Computed values

In experiments on CdTe (F-43m), the volume is 34.01 Å³/atom (diffraction).
Task: estimate the PET-OMAD-S (machine-learned potential) result for wurtzite CdTe (P6₃mc).
Answer: atomic volume 34.3 Å³/atom

Task: estimate the vdW-DF-cx result for Mg₃Zn₄S₃Se₄ (Imm2) ((001)-plane biaxial strain: -4.5%).
Answer: atomic volume 22.5 Å³/atom

Task: estimate the PBE+U result for the tin zirconium chromium oxide Sn₅ZrCr₄O₁₅ (Cmm2).
Answer: atomic volume 13.3 Å³/atom

Task: estimate the rev-vdW-DF2 result for ordered W₀.₅Mo₀.₅O₃ (P2₁/m) ((001)-plane biaxial strain: -1.5%).
Answer: atomic volume 12.7 Å³/atom

Task: estimate the CHGNet 0.3.0 (machine-learned potential) result for the titanium niobium oxide TiNbO₄ (Cmmm).
Answer: atomic volume 11.5 Å³/atom

Experimentally, unstrained SrFeO2 (P4/mmm) has a volume of 13.84 Å³/atom (diffraction).
Task: estimate the WC result for the strontium iron oxide SrFeO₂ (P4/mmm) ((001)-plane biaxial strain: +0.8%).
Answer: atomic volume 13.1 Å³/atom

In the lab, C (Fd-3m) at ambient pressure shows a volume of 5.67 Å³/atom (diffraction).
Task: estimate the DFT (PBE) result for cubic diamond (C) (at 4 GPa).
Answer: atomic volume 5.7 Å³/atom

Q: What does GFN1-xTB (tight binding) give for HfSi₃C₄ (P3m1)?
A: The atomic volume is 12.5 Å³/atom.